{"formula": "Y2AlSi2 (100)", "sg": "Immm, no. 71", "case": "10.2 Å thick", "xc": "PET-OMAD-S (machine-learned potential)", "specific surface energy [J/m^2]": 1.41}
{"formula": "fluorite SrF2", "sg": "Fm-3m", "case": "(110) surface, 12.0 Å film", "xc": "MS2", "ionization potential (IP) [eV]": 6.60, "observed": "SrF2 (Fm-3m): ionisation energy 10.96 eV (printed as work function, Fermi energy plus half the gap)"}
{"formula": "AuCu3-type LaPd3", "xc": "SevenNet-0 (machine-learned potential)", "cell volume per atom [Å³/atom]": 19.0, "observed": "volume 18.85 Å³/atom (diffraction)"}
{"formula": "Ti3SnS8", "sg": "P-3m1, no. 164", "case": "S_i^{×} center, 36 atoms per supercell", "xc": "r2SCAN+rVV10", "remark": "doubtful: the average over energy may be far from the value at the Fermi level itself, and can even change the other way", "DOS within ~0.4 eV of E_F [states/eV per atom]": 0.085}
{"formula": "MgZnO2", "sg": "R-3m, no. 166", "xc": "GGA-PBE", "cell volume per atom [Å³/atom]": 9.9}
{"formula": "SnSi2 (100)", "sg": "I-4m2, no. 119", "case": "hydrogen-terminated film, 4.1 Å thick", "xc": "GGA-PBEsol", "EA [eV]": 3.51}
{"formula": "2H-WTe2", "sg": "P63/mmc, no. 194", "case": "nanosheet, 3 layers thick", "xc": "HSE06@PBE", "theoretical band-gap energy [eV]": 1.32, "observed": "WTe2 (6-layer polytype, Pmn21): band gap 0.03 eV (film, doped, 2 layers, 10 K, ARPES)"}
{"formula": "TiSi", "sg": "Cmmm, no. 65", "case": "Zr_Ti center, biaxial ε_∥ = +1.2% on (100), doping level 1/16", "xc": "GGA-PBEsol", "cell parameter a [Å]": 3.610, "b [Å]": 4.176, "c-axis lattice parameter [Å]": 3.831, "average distance from the dopant site to its 12 nearest neighbors [Å]": 2.809, "relative change in volume per atom [%]": 1.095}
{"formula": "SbNbSe4", "sg": "P2/m, no. 10", "case": "nanosheet, 1L", "xc": "PBE+D3(BJ)", "cleavage energy [J/m^2]": 0.46}
{"formula": "SnSi2Ge3 (010)", "sg": "Imm2, no. 44", "case": "hydrogen-terminated film, 12.1 Å thick", "xc": "LDA", "theoretical minimum direct energy gap [eV]": 0.649}
{"formula": "HfZrN2", "sg": "P4/mmm, no. 123", "case": "C_N center (next to 2 Hf and 4 Zr), biaxial ε_∥ = +1% on (001), doping level 1/16", "xc": "GGA-PBEsol", "remark": "doubtful", "energy of substitution [eV]": 1.50}
{"formula": "CsCl-type CsAu (110)", "case": "15.5 Å thick", "xc": "HSE06@PBE", "EA [eV]": 2.36, "observed": "CsAu (Pm-3m): electron affinity 1.4 eV"}
{"formula": "Ti2CN", "sg": "Pmmn", "case": "O substituting for N, 1 in 8", "xc": "GGA-PBE", "DOS within ~0.4 eV of E_F [states/eV per atom]": 0.304}
{"formula": "HgPSe3", "sg": "C2/c, no. 15", "case": "nanosheet, 1L", "xc": "PET-MAD-S 1.6 (machine-learned potential)", "remark": "doubtful: it includes the strain energy of another functional's geometry", "heat of formation [eV per atom]": -0.17}
{"formula": "GeSi2C3", "sg": "P3m1, no. 156", "case": "V_Ge^{×} center, 24 atoms per supercell", "xc": "GGA-PBE", "remark": "doubtful", "net μ_spin per cell [Bohr magnetons]": 0.362, "maximum local spin moment [Bohr magnetons]": 0.279}
{"formula": "Sc2PtZn", "case": "thin film exposing the (110) face, ~9 Å thick, outermost Sc replaced by Lu", "xc": "GGA-PBEsol", "DOS within ~0.2 eV of E_F [states/eV per atom]": 0.646}